Relaxed structures from a DFT study of Sb on Pb's site in PbS (Fm-3m)

They can include metastable forms and reference structures, such as a clean host or a free molecule. Learned potentials proposed many of the starting structures, and made any amorphous part.

A periodic cell (Pb26S27Sb, charge +1), relaxed in r2SCAN+rVV10 with forces of up to 0.12 eV/Å left:
54
Lattice="8.9129 0 -8.9129 0 8.9129 -8.9129 8.9129 8.9129 0" pbc="T T T"
S 8.934 8.898 -14.87
Pb 8.922 11.853 -14.879
S 11.889 11.873 -14.857
Pb 11.905 14.834 -14.855
S 14.871 14.859 -14.87
Pb 11.882 8.905 -14.833
Pb 8.918 8.902 -11.955
Pb 8.918 2.987 -11.889
S 8.912 5.941 -11.883
S 5.962 8.903 -11.891
S 11.892 8.905 -11.89
Pb 14.825 8.902 -11.888
S 8.917 11.858 -11.874
Pb 11.898 11.882 -11.899
S 14.86 11.87 -11.888
Pb 8.918 14.796 -11.932
Pb 14.853 14.832 -11.906
S 11.881 14.855 -11.882
Pb 11.944 17.813 -11.946
Sb 9.033 17.74 -9.044
S 8.926 2.954 -8.924
Pb 11.886 2.986 -8.92
Pb 8.917 5.877 -8.919
S 11.885 5.94 -8.913
Pb 14.839 5.938 -8.922
S 5.948 5.951 -8.927
S 2.737 8.882 -8.949
Pb 5.989 8.91 -8.916
Pb 11.95 8.901 -8.921
S 14.878 8.896 -8.933
S 8.859 8.984 -8.857
Pb 8.913 11.838 -8.915
S 5.953 11.862 -8.924
S 11.879 11.857 -8.914
Pb 14.876 11.854 -8.922
Pb 11.929 14.8 -8.921
S 8.928 15.138 -8.927
S 5.96 2.96 -5.957
Pb 5.948 5.931 -5.951
S 5.975 8.907 -5.972
Pb 8.912 8.906 -5.996
S 11.894 8.905 -5.962
Pb 14.882 8.906 -5.975
Pb 5.952 11.872 -5.952
Pb 2.983 2.965 -5.948
Pb 0.007 5.94 -5.932
S 2.978 5.945 -5.944
S 8.928 5.953 -5.946
S 8.926 11.865 -5.947
S 2.969 2.957 -2.966
Pb 5.945 2.965 -2.983
Pb 2.987 5.911 -2.989
S 5.942 5.943 -2.978
S 8.952 8.883 -2.738

A periodic cell (Pb26S27Sb, charge +1), relaxed in r2SCAN+rVV10:
54
Lattice="8.9129 0 -8.9129 0 8.9129 -8.9129 8.9129 8.9129 0" pbc="T T T"
Pb 11.955 11.979 -17.782
Pb 14.911 14.891 -17.78
Sb 9.043 9.02 -17.682
S 8.87 8.947 -15.145
S 11.831 11.899 -14.903
S 14.792 14.863 -14.924
Pb 5.947 8.935 -14.815
Pb 11.961 8.942 -14.755
Pb 14.89 11.924 -14.812
Pb 8.946 11.971 -14.769
Pb 11.932 14.878 -14.796
S 5.858 8.92 -11.955
Pb 5.969 5.959 -11.85
S 8.838 5.955 -11.945
Pb 2.996 8.933 -11.877
S 11.793 8.92 -11.915
S 8.834 11.874 -11.921
S 14.783 11.872 -11.937
S 11.806 14.862 -11.928
Pb 11.922 5.968 -11.836
Pb 8.951 8.932 -11.82
Pb 14.919 8.931 -11.811
Pb 5.972 11.917 -11.848
Pb 11.913 11.921 -11.846
Pb 8.947 14.893 -11.814
S 5.869 5.947 -8.973
S 11.799 5.97 -8.951
S 8.787 8.809 -9.017
S 14.781 8.923 -8.954
S 5.878 11.87 -8.977
S 8.849 14.833 -8.953
S 8.871 2.665 -8.945
Pb 5.946 2.98 -8.865
Pb 2.995 5.933 -8.869
Pb 8.952 5.972 -8.866
Pb 5.994 8.934 -8.867
Pb 11.961 8.944 -8.861
S 2.663 8.955 -8.936
S 11.825 11.899 -8.947
Pb 8.944 11.959 -8.866
S 5.881 2.962 -5.998
S 2.905 5.949 -5.995
S 8.859 5.971 -6.014
S 5.895 8.918 -6.019
S 11.832 8.929 -5.987
S 8.863 11.896 -5.985
Pb 3.016 3.011 -5.882
Pb 0.033 5.932 -5.904
Pb 5.978 5.961 -5.888
Pb 8.959 8.949 -5.847
Pb 0.034 2.981 -2.965
S 2.901 2.966 -3.009
S 5.868 5.944 -3.023
S 8.852 8.93 -3.022

A periodic cell (Pb26S27Sb, charge +1), relaxed in r2SCAN+rVV10:
54
Lattice="8.9129 0 -8.9129 0 8.9129 -8.9129 8.9129 8.9129 0" pbc="T T T"
Sb 8.931 8.931 -17.789
S 8.909 8.913 -15.052
S 11.889 11.874 -14.86
Pb 14.852 11.893 -14.856
S 14.863 14.861 -14.88
Pb 8.917 11.897 -14.843
Pb 11.895 14.853 -14.846
S 8.901 5.963 -11.887
S 5.946 8.911 -11.89
Pb 8.922 8.917 -11.866
S 11.86 8.914 -11.873
S 8.905 11.861 -11.88
Pb 11.89 11.892 -11.888
S 14.85 11.873 -11.895
Pb 8.921 14.867 -11.876
S 11.868 14.864 -11.882
Pb 14.855 14.852 -11.892
S 8.914 2.743 -8.919
Pb 2.979 5.939 -8.91
S 5.948 5.963 -8.932
Pb 8.919 5.963 -8.911
S 11.869 5.961 -8.916
S 2.802 8.914 -8.919
Pb 5.958 8.915 -8.916
S 8.909 8.895 -8.936
Pb 11.903 8.916 -8.915
S 15 8.916 -8.917
S 5.954 11.862 -8.929
Pb 8.918 11.9 -8.918
S 11.876 11.861 -8.911
Pb 14.85 11.888 -8.916
Pb 5.955 14.861 -8.916
S 8.915 15 -8.919
S 5.953 2.962 -5.96
S 2.973 5.946 -5.951
S 8.918 5.96 -5.966
S 5.961 8.912 -5.979
S 11.871 8.911 -5.958
S 8.923 11.86 -5.962
Pb 5.935 0 -5.934
Pb 2.981 2.98 -5.934
Pb 0.008 5.934 -5.939
Pb 5.945 5.934 -5.939
Pb 2.996 8.916 -5.931
Pb 8.919 8.915 -5.916
Pb 2.978 0.004 -2.975
S 2.962 2.962 -2.968
Pb 5.935 2.975 -2.979
Pb 2.979 5.939 -2.974
S 5.936 5.95 -2.987
Pb 5.951 8.918 -2.976
Pb 8.915 11.886 -2.983
S 8.913 8.918 -2.859
Pb 2.983 2.982 -0.001

A periodic cell (Pb63S64Sb, charge +1), relaxed in r2SCAN+rVV10:
128
Lattice="-11.8838 0 11.8838 0 11.8838 11.8838 -11.8838 11.8838 0" pbc="T T T"
Pb -2.971 2.96 0.031
Pb -8.895 8.878 0.035
S -11.841 11.898 2.727
Pb -5.907 2.975 3.007
S -2.938 2.966 2.996
Pb -8.87 5.941 3.009
S -5.91 5.938 2.997
Pb -2.941 5.944 3.005
Pb -11.844 8.877 2.983
S -8.881 8.91 2.996
Pb -5.902 8.905 3.006
Pb -14.855 11.885 2.985
Pb -8.871 2.975 5.972
S -5.911 2.967 5.968
Pb -11.852 5.946 5.98
S -8.881 5.938 5.969
Pb -5.898 5.946 5.98
S -2.937 5.939 5.967
Pb -14.821 8.909 5.971
S -11.85 8.909 5.97
Pb -8.873 8.905 5.977
S -5.909 8.912 5.969
Pb -2.937 8.908 5.978
Pb -17.783 11.88 5.979
S -14.833 11.882 5.962
Pb -11.846 11.884 6.03
S -8.899 11.883 5.962
Pb -5.888 11.879 5.991
S -11.85 14.842 5.967
Pb -14.827 14.858 5.975
Pb -11.852 17.844 5.99
S -11.858 11.882 8.843
Pb -11.847 2.959 8.907
S -8.882 2.967 8.94
Pb -14.822 5.939 8.94
S -11.852 5.942 8.936
Pb -8.874 5.944 8.938
S -5.912 5.939 8.941
Pb -17.792 8.908 8.941
S -14.824 8.908 8.937
Pb -11.851 8.897 8.922
S -8.88 8.913 8.944
Pb -5.9 8.908 8.941
S -2.934 8.913 8.943
Pb -20.778 11.885 8.907
S -17.8 11.882 8.928
Pb -14.835 11.881 8.926
Pb -8.859 11.881 8.944
S -5.913 11.883 8.93
S -8.884 14.85 8.945
Pb -17.787 14.858 8.935
S -14.822 14.854 8.94
Pb -11.852 14.87 8.941
Pb -14.824 17.831 8.938
S -11.852 17.826 8.934
S -11.838 2.704 11.926
Pb -17.783 5.945 11.91
S -14.827 5.942 11.91
S -8.897 5.938 11.912
Pb -11.845 5.999 11.916
S -11.849 8.824 11.912
S -17.792 8.907 11.913
Pb -14.839 8.897 11.91
Pb -8.859 8.914 11.914
S -5.906 8.906 11.913
S -21.035 11.898 11.922
Pb -17.731 11.884 11.916
S -14.92 11.879 11.901
Pb -11.83 11.9 11.932
S -8.939 11.878 11.903
Pb -5.881 11.883 11.917
S -2.955 11.894 11.911
S -17.796 14.841 11.912
S -11.852 14.808 11.911
S -5.905 14.842 11.912
Pb -20.715 14.909 11.919
Pb -14.821 14.869 11.911
Pb -8.874 14.858 11.913
Pb -17.771 17.844 11.91
S -14.828 17.825 11.91
Pb -11.845 17.85 11.916
S -8.895 17.827 11.912
Pb -14.802 20.816 11.916
S -11.841 20.793 11.921
Sb -23.624 11.99 12.021
S -11.86 11.878 14.824
S -11.85 5.937 14.866
S -14.819 8.912 14.881
Pb -11.848 8.914 14.903
S -8.883 8.914 14.88
Pb -20.71 11.886 14.936
S -17.801 11.883 14.862
Pb -14.818 11.882 14.9
Pb -8.87 11.882 14.892
S -5.911 11.882 14.867
S -8.886 14.848 14.877
Pb -23.727 14.908 14.931
S -20.762 14.853 14.884
Pb -17.78 14.863 14.894
S -14.818 14.85 14.878
Pb -11.85 14.858 14.888
Pb -20.752 17.832 14.895
S -17.794 17.823 14.88
Pb -14.822 17.826 14.891
S -11.85 17.827 14.868
Pb -17.786 20.794 14.888
S -14.819 20.796 14.879
S -14.831 11.882 17.849
S -11.85 8.908 17.857
Pb -11.844 11.884 17.881
S -8.894 11.883 17.852
S -11.85 14.843 17.856
Pb -20.751 14.864 17.866
S -17.793 14.85 17.852
Pb -14.823 14.859 17.857
S -20.766 17.824 17.853
Pb -17.782 17.829 17.865
S -14.821 17.823 17.851
Pb -20.758 20.794 17.861
S -17.793 20.796 17.852
Pb -14.802 11.884 20.845
S -11.85 11.895 20.808
S -14.822 14.849 20.824
Pb -17.789 14.859 20.823
Pb -20.756 17.827 20.825
S -17.794 17.823 20.825
Pb -23.729 20.816 20.844
S -20.767 20.796 20.827

A periodic cell (Pb26S27Sb, charge +1), relaxed in HSE06:
54
Lattice="8.9129 0 -8.9129 0 8.9129 -8.9129 8.9129 8.9129 0" pbc="T T T"
Pb 11.96 11.977 -17.774
Pb 14.92 14.898 -17.776
Sb 9.065 9.045 -17.659
S 8.883 8.958 -15.151
S 11.825 11.899 -14.896
S 14.795 14.858 -14.923
Pb 5.94 8.94 -14.815
Pb 11.97 8.947 -14.756
Pb 14.88 11.921 -14.803
Pb 8.954 11.978 -14.765
Pb 11.932 14.875 -14.795
S 5.848 8.914 -11.961
S 8.836 5.95 -11.949
Pb 3.001 8.942 -11.876
S 11.786 8.918 -11.923
S 8.843 11.876 -11.928
S 14.783 11.871 -11.939
S 11.799 14.858 -11.929
Pb 5.978 5.964 -11.838
Pb 11.921 5.969 -11.838
Pb 8.943 8.92 -11.799
Pb 14.926 8.939 -11.803
Pb 5.97 11.911 -11.844
Pb 11.924 11.92 -11.846
Pb 8.952 14.897 -11.809
S 5.858 5.945 -8.972
S 11.79 5.965 -8.958
S 8.781 8.797 -9.026
S 14.745 8.929 -8.954
S 5.882 11.871 -8.967
S 11.823 11.905 -8.952
S 8.853 14.783 -8.959
S 8.863 2.649 -8.942
Pb 5.931 2.977 -8.864
Pb 2.997 5.928 -8.858
Pb 8.944 5.999 -8.868
Pb 6.015 8.922 -8.871
Pb 11.968 8.941 -8.865
S 2.657 8.959 -8.929
Pb 8.947 11.963 -8.87
S 5.89 2.969 -6.007
S 2.909 5.952 -5.989
S 8.851 5.965 -6.02
S 5.888 8.917 -6.024
S 11.832 8.929 -5.977
S 8.858 11.902 -5.987
Pb 3.026 3.018 -5.876
Pb 0.044 5.927 -5.905
Pb 5.978 5.969 -5.892
Pb 8.949 8.94 -5.846
S 8.857 8.932 -3.062
Pb 0.041 2.976 -2.972
S 2.891 2.97 -3.01
S 5.87 5.951 -3.03

A periodic cell (Pb26S27Sb, net moment 1 μB), relaxed in HSE06:
54
Lattice="8.9129 0 -8.9129 0 8.9129 -8.9129 8.9129 8.9129 0" pbc="T T T"
Pb 11.981 11.961 -17.787
Sb 9.071 9.041 -17.673
S 8.86 8.943 -15.141
S 11.859 11.907 -14.884
S 14.824 14.847 -14.909
Pb 5.976 8.923 -14.812
Pb 14.894 11.899 -14.808
Pb 8.961 11.961 -14.767
Pb 11.947 14.867 -14.801
Pb 12.003 8.927 -14.745
S 5.881 8.905 -11.951
S 8.871 5.93 -11.944
Pb 3.021 8.921 -11.857
S 11.837 8.916 -11.937
Pb 5.986 11.885 -11.851
S 8.881 11.885 -11.926
Pb 11.94 11.901 -11.854
S 14.821 11.873 -11.923
S 11.835 14.846 -11.922
Pb 6.002 5.957 -11.834
Pb 8.964 8.901 -11.847
Pb 8.966 14.885 -11.817
S 8.762 8.759 -9.068
S 8.877 2.639 -8.952
S 5.886 5.929 -8.961
S 11.825 5.947 -8.951
S 2.689 8.942 -8.971
S 5.906 11.885 -8.952
S 8.879 14.71 -8.951
Pb 5.936 2.96 -8.876
Pb 3.015 5.926 -8.866
Pb 8.952 5.989 -8.884
Pb 5.984 8.903 -8.87
S 14.731 8.927 -8.946
Pb 8.959 11.919 -8.877
S 11.853 11.909 -8.943
Pb 6.018 14.886 -8.869
Pb 11.952 8.932 -8.849
S 5.917 2.979 -5.984
S 2.938 5.935 -5.979
S 8.881 5.947 -6.006
S 5.895 8.916 -5.995
S 11.844 8.925 -5.987
S 8.889 11.91 -5.978
Pb 3.037 2.996 -5.887
Pb 0.057 5.923 -5.909
Pb 5.995 5.952 -5.894
Pb 8.985 8.93 -5.88
S 8.887 8.928 -3.1
Pb 0.046 2.956 -2.986
S 2.934 2.978 -3.003
S 5.902 5.92 -3.015
Pb 3.029 5.951 -2.927
Pb 6.025 8.919 -2.898

A periodic cell (Pb26S27Sb, charge +1), relaxed in DD-RSH-CAM:
54
Lattice="8.9129 0 -8.9129 0 8.9129 -8.9129 8.9129 8.9129 0" pbc="T T T"
Pb 11.959 11.979 -17.772
Pb 14.915 14.892 -17.779
Sb 9.07 9.047 -17.654
S 8.878 8.958 -15.143
S 11.825 11.899 -14.897
S 14.798 14.86 -14.926
Pb 5.941 8.941 -14.808
Pb 11.974 8.945 -14.754
Pb 14.883 11.92 -14.802
Pb 8.954 11.979 -14.768
Pb 11.934 14.878 -14.794
S 8.838 5.953 -11.956
S 5.847 8.917 -11.965
Pb 3.008 8.94 -11.874
S 11.783 8.918 -11.917
S 8.84 11.876 -11.93
S 14.782 11.87 -11.943
S 11.796 14.86 -11.927
Pb 5.98 5.964 -11.833
Pb 11.924 5.97 -11.838
Pb 8.941 8.92 -11.808
Pb 14.924 8.94 -11.805
Pb 5.972 11.913 -11.843
Pb 11.927 11.922 -11.844
Pb 8.948 14.893 -11.81
S 5.856 5.949 -8.974
S 11.788 5.97 -8.959
S 8.775 8.781 -9.035
S 5.879 11.873 -8.97
S 11.825 11.907 -8.951
S 8.851 14.773 -8.956
S 8.864 2.646 -8.946
Pb 5.934 2.987 -8.866
Pb 3.006 5.931 -8.855
Pb 8.941 5.981 -8.872
Pb 6.003 8.92 -8.872
Pb 11.96 8.945 -8.86
S 14.747 8.932 -8.949
S 2.664 8.96 -8.932
Pb 8.949 11.95 -8.867
S 5.89 2.965 -6.006
S 2.903 5.95 -5.991
S 8.852 5.97 -6.021
S 5.894 8.918 -6.025
S 11.835 8.931 -5.975
S 8.86 11.907 -5.982
Pb 3.027 3.019 -5.878
Pb 0.047 5.929 -5.899
Pb 5.975 5.969 -5.893
Pb 8.953 8.945 -5.854
S 8.861 8.936 -3.063
Pb 0.035 2.983 -2.967
S 2.89 2.966 -3.008
S 5.866 5.948 -3.031

A periodic cell (Pb26S27Sb, net moment 1 μB), relaxed in DD-RSH-CAM:
54
Lattice="8.9129 0 -8.9129 0 8.9129 -8.9129 8.9129 8.9129 0" pbc="T T T"
Pb 11.971 11.953 -17.793
Sb 9.05 9.016 -17.691
S 8.868 8.941 -15.154
S 11.859 11.901 -14.887
S 14.828 14.847 -14.908
Pb 5.972 8.92 -14.822
Pb 14.892 11.899 -14.812
Pb 8.955 11.952 -14.777
Pb 11.946 14.867 -14.801
Pb 11.996 8.927 -14.748
S 8.872 5.932 -11.939
Pb 3.013 8.92 -11.862
S 5.889 8.905 -11.945
S 11.838 8.916 -11.935
Pb 5.976 11.884 -11.859
S 8.881 11.882 -11.925
Pb 11.935 11.898 -11.858
S 14.826 11.872 -11.919
S 11.837 14.847 -11.917
Pb 5.992 5.955 -11.845
Pb 8.963 8.905 -11.838
Pb 8.961 14.891 -11.814
S 5.892 5.93 -8.957
S 8.783 8.782 -9.046
S 2.675 8.942 -8.963
S 8.892 2.628 -8.939
Pb 5.946 2.954 -8.885
Pb 3.006 5.927 -8.874
S 11.83 5.945 -8.945
Pb 8.952 5.989 -8.885
Pb 5.994 8.907 -8.873
Pb 11.959 8.928 -8.86
S 14.77 8.927 -8.944
S 5.906 11.882 -8.949
Pb 8.952 11.924 -8.884
S 11.847 11.898 -8.936
S 8.886 14.77 -8.944
Pb 6.021 14.894 -8.875
S 5.922 2.978 -5.987
S 2.939 5.942 -5.982
S 8.886 5.948 -6.002
S 5.895 8.916 -5.993
S 11.839 8.927 -5.995
S 8.895 11.898 -5.985
Pb 3.031 2.995 -5.89
Pb 0.05 5.924 -5.915
Pb 5.989 5.95 -5.897
Pb 8.975 8.929 -5.875
S 8.887 8.927 -3.062
Pb 0.039 2.953 -2.978
S 2.933 2.978 -2.995
S 5.905 5.922 -3.014
Pb 3.024 5.952 -2.933
Pb 6.023 8.916 -2.896
